{"formula": "PtSn3S8", "sg": "R-3m, No. 166", "xc": "r2SCAN meta-GGA", "remark": "without LO-TO splitting", "maximum zone-center phonon frequency (no LO-TO splitting) [cm^-1]": 337}
{"formula": "CdI2-type silicon(IV) sulfide", "case": "under an applied pressure of 3 GPa", "xc": "r²SCAN+D3(BJ)", "remark": "without LO-TO splitting", "maximum zone-center phonon frequency (no LO-TO splitting) [cm^-1]": 586, "measured": "SiS2 (bulk chain structure of edge-sharing tetrahedra, Ibam) at ambient pressure: highest zone-centre phonon = 630 cm⁻¹ (Raman)"}
{"formula": "CrNi5", "sg": "P-62m, No. 189", "xc": "DFT (PBEsol)", "remark": "without LO-TO splitting", "maximum zone-center phonon frequency (no LO-TO splitting) [cm^-1]": 314}
{"formula": "zirconium monogermanide (ZrGe)", "sg": "Cmcm, No. 63", "xc": "DFT-LDA", "remark": "without LO-TO splitting", "maximum zone-center phonon frequency (no LO-TO splitting) [cm^-1]": 257}
{"formula": "HgZn2SeTe2", "sg": "Imm2, No. 44", "case": "uniaxial strain ∥ [010]: -0.5%", "xc": "HISS", "remark": "without LO-TO splitting", "maximum zone-center phonon frequency (no LO-TO splitting) [cm^-1]": 202}
{"formula": "CV2", "sg": "P-3m1, No. 164", "case": "+3% [0001] uniaxial strain, lateral dimensions fixed", "xc": "PET-OMat-S (machine-learned potential)", "remark": "without LO-TO splitting", "maximum zone-center phonon frequency (no LO-TO splitting) [cm^-1]": 650}
{"formula": "NaMnCl3", "sg": "R-3", "case": "-1.5% biaxial strain in the (11-20) plane", "xc": "DFT (PBEsol)", "remark": "without LO-TO splitting", "maximum zone-center phonon frequency (no LO-TO splitting) [cm^-1]": 247}
{"formula": "KAlF2Cl2", "sg": "P4/mmm, No. 123", "xc": "DFT (PBEsol)", "remark": "without LO-TO splitting", "maximum zone-center phonon frequency (no LO-TO splitting) [cm^-1]": 539}
{"formula": "Hg2Zn3Se2Te3", "sg": "R3m, No. 160", "xc": "DFT (PBEsol)", "remark": "without LO-TO splitting", "maximum zone-center phonon frequency (no LO-TO splitting) [cm^-1]": 224}
{"formula": "ordered GeS0.25Se0.75", "sg": "R-3m, No. 166", "xc": "DFT (PBEsol)", "remark": "without LO-TO splitting", "maximum zone-center phonon frequency (no LO-TO splitting) [cm^-1]": 228}
{"formula": "ZrV4W", "sg": "F-43m", "case": "at 6 GPa", "xc": "DFT (PBEsol)", "remark": "without LO-TO splitting", "maximum zone-center phonon frequency (no LO-TO splitting) [cm^-1]": 374}
{"formula": "GaAl2BSb4", "sg": "Amm2, No. 38", "xc": "r2SCAN meta-GGA", "remark": "without LO-TO splitting", "maximum zone-center phonon frequency (no LO-TO splitting) [cm^-1]": 478}
{"formula": "PbSi3CGe3", "sg": "Pmm2", "case": "+1.2% biaxial strain in the (100) plane", "xc": "r2SCAN meta-GGA", "remark": "without LO-TO splitting", "maximum zone-center phonon frequency (no LO-TO splitting) [cm^-1]": 726}
{"formula": "BaIr2Sb2", "sg": "I4/mmm", "xc": "HISS", "remark": "without LO-TO splitting", "maximum zone-center phonon frequency (no LO-TO splitting) [cm^-1]": 215}
{"formula": "PbCd2Te3", "sg": "Cc", "xc": "r2SCAN meta-GGA", "remark": "without LO-TO splitting", "maximum zone-center phonon frequency (no LO-TO splitting) [cm^-1]": 145}
{"formula": "TiPd2", "sg": "I4/mmm, No. 139", "case": "uniaxial strain ∥ [100]: +2%", "xc": "EAM (force field)", "remark": "without LO-TO splitting", "maximum zone-center phonon frequency (no LO-TO splitting) [cm^-1]": 232}
{"formula": "BaIrNiCu", "sg": "R3m, No. 160", "xc": "r2SCAN meta-GGA", "remark": "without LO-TO splitting", "maximum zone-center phonon frequency (no LO-TO splitting) [cm^-1]": 239}
{"formula": "Pb4CdSTe4", "sg": "R-3m", "xc": "DFT (PBEsol)", "remark": "without LO-TO splitting", "maximum zone-center phonon frequency (no LO-TO splitting) [cm^-1]": 186}
{"formula": "La3CuSnSe7", "sg": "P63", "case": "-4.5% uniaxial strain along [11-20]", "xc": "DFT (PBEsol)", "remark": "without LO-TO splitting", "maximum zone-center phonon frequency (no LO-TO splitting) [cm^-1]": 250}
{"formula": "RbK2LaBr6", "sg": "R3, No. 146", "case": "with the lattice vectors of RbK2LaI6", "xc": "DFT (PBEsol)", "remark": "without LO-TO splitting", "maximum zone-center phonon frequency (no LO-TO splitting) [cm^-1]": 146}
{"formula": "Ba3La", "sg": "P-6m2, No. 187", "case": "with the lattice vectors of Ba3Sr", "xc": "HSE06 hybrid DFT", "remark": "without LO-TO splitting", "maximum zone-center phonon frequency (no LO-TO splitting) [cm^-1]": 73}
{"formula": "Hg4SSeTe2", "sg": "I-42m, No. 121", "case": "+2.4% [110] uniaxial strain, lateral dimensions fixed", "xc": "Stillinger-Weber (force field)", "remark": "without LO-TO splitting", "maximum zone-center phonon frequency (no LO-TO splitting) [cm^-1]": 318}
{"formula": "AgAuTe2", "sg": "C2/m", "xc": "vdW-DF", "remark": "without LO-TO splitting", "maximum zone-center phonon frequency (no LO-TO splitting) [cm^-1]": 171}
{"formula": "ordered Mg0.375Cd0.625S", "sg": "R3m, No. 160", "xc": "r2SCAN meta-GGA", "remark": "without LO-TO splitting", "maximum zone-center phonon frequency (no LO-TO splitting) [cm^-1]": 392}